Calculated properties

[PET-OMat-S (machine-learned potential)] RuCo₂Al (Fm3̄m, no. 225) (remark: without LO-TO splitting): highest zone-center phonon = 306 cm⁻¹
[SevenNet-0+D3(BJ) (machine-learned potential)] ZrSn₄S₂Se₈ (Cm, no. 8) (remark: without LO-TO splitting): highest zone-center phonon = 251 cm⁻¹
[PET-MAD-S 1.6 (machine-learned potential)] LaPdGe2 (Cmcm) (remark: without LO-TO splitting): highest zone-center phonon = 220 cm⁻¹
[EAM (force field)] CuAl5 (Pmmm) (remark: without LO-TO splitting): highest zone-center phonon = 372 cm⁻¹
[PET-OMat-S (machine-learned potential)] La₆IrSn₂ (P6̄2m, no. 189) (remark: without LO-TO splitting): highest zone-center phonon = 119 cm⁻¹
[GGA-PBEsol] CuInSn₂ (P4/mmm, no. 123) (remark: without LO-TO splitting): highest zone-center phonon = 122 cm⁻¹
[MACE-MPA-0 (machine-learned potential)] Ag₂Cu₇ (I4/mmm, no. 139) (remark: without LO-TO splitting): highest zone-center phonon = 227 cm⁻¹
[GGA-PBEsol] Pb₄SnS₄Se (Cm, no. 8) (remark: without LO-TO splitting): highest zone-center phonon = 215 cm⁻¹
[PET-OMAD-S (machine-learned potential)] BaMgGa₃ (I4̄m2, no. 119) (remark: without LO-TO splitting): highest zone-center phonon = 221 cm⁻¹
[MACE-MPA-0 (machine-learned potential)] LaBiO2Te (I4mm) (remark: without LO-TO splitting): highest zone-center phonon = 377 cm⁻¹
[PET-MAD-S 1.6 (machine-learned potential)] AgZn4 (C2/m) (remark: without LO-TO splitting): highest zone-center phonon = 178 cm⁻¹
[PET-MAD-S 1.6 (machine-learned potential)] Pb₄SnSe₅ (C2/m, no. 12) (remark: without LO-TO splitting): highest zone-center phonon = 131 cm⁻¹; vs measured: Pb0.8Sn0.2Se (alloy, Fm-3m): highest zone-centre phonon 49 cm⁻¹ (film, 300 K, infrared reflectance)
[GGA-PBEsol] CaNi₂Ga₂ (P4/nmm, no. 129) (remark: without LO-TO splitting): highest zone-center phonon = 248 cm⁻¹
[GGA-PBEsol] BaAsF (Cmcm, no. 63) (remark: without LO-TO splitting): highest zone-center phonon = 244 cm⁻¹
[PET-OMat-S (machine-learned potential)] Hf₂IrCo₂ (P4/mbm, no. 127) (remark: without LO-TO splitting): highest zone-center phonon = 293 cm⁻¹
[SevenNet-l3i5 (machine-learned potential)] BSi₂P (I4̄2d, no. 122) (remark: without LO-TO splitting): highest zone-center phonon = 640 cm⁻¹
[PET-OMat-S (machine-learned potential)] Y2NiF8 (C2/m) (remark: without LO-TO splitting): highest zone-center phonon = 563 cm⁻¹
[GGA-PBEsol] CuCoS2 (R-3m) (remark: without LO-TO splitting): highest zone-center phonon = 442 cm⁻¹
[GGA-PBEsol] Cs₂Pt₃Te₄ (Fmmm, no. 69) (remark: without LO-TO splitting): highest zone-center phonon = 193 cm⁻¹
[GGA-PBEsol] SrRuGe3 (I4mm) (remark: without LO-TO splitting): highest zone-center phonon = 261 cm⁻¹
[PET-MAD-S 1.6 (machine-learned potential)] ScMoC₂ (P6₃/mmc, no. 194) (remark: without LO-TO splitting): highest zone-center phonon = 728 cm⁻¹
[GGA-PBEsol] Zn2Ge3O8 (C2/m) (remark: without LO-TO splitting): highest zone-center phonon = 741 cm⁻¹
[GGA-PBEsol] Ga₄AlN₃P₂ (C2, no. 5) (remark: without LO-TO splitting): highest zone-center phonon = 632 cm⁻¹
[GGA-PBEsol] Sc₆Sn₂Si (P6̄2m, no. 189) (remark: without LO-TO splitting): highest zone-center phonon = 334 cm⁻¹
[GGA-PBEsol] MnCr₂WO₈ (Cmmm, no. 65) (remark: not the ground state; without LO-TO splitting): highest zone-center phonon = 781 cm⁻¹
[GGA-PBEsol] Ti₆In₂N (Fm3̄m, no. 225) (remark: without LO-TO splitting): highest zone-center phonon = 524 cm⁻¹
[MACE-MPA-0 (machine-learned potential)] Pb₂SSe (Pmn2₁, no. 31) (remark: without LO-TO splitting): highest zone-center phonon = 203 cm⁻¹
[GGA-PBEsol] Y2Rh3Si (P63/mmc) (remark: without LO-TO splitting): highest zone-center phonon = 348 cm⁻¹
[GGA-PBEsol] ZrNbAlC (P-3m1) (remark: without LO-TO splitting): highest zone-center phonon = 627 cm⁻¹
[r2SCAN meta-GGA] CrTiCN (P4mm) (remark: doubtful; without LO-TO splitting): highest zone-center phonon = 636 cm⁻¹
[r2SCAN meta-GGA] GdCuIn (P6̄2m, no. 189) (remark: doubtful: it relaxed to a cell whose proportions differ from the given one's by over 8%; without LO-TO splitting): highest zone-center phonon = 175 cm⁻¹
[PET-OMat-S (machine-learned potential)] CoPTe (Pmn2₁, no. 31) (remark: without LO-TO splitting): highest zone-center phonon = 355 cm⁻¹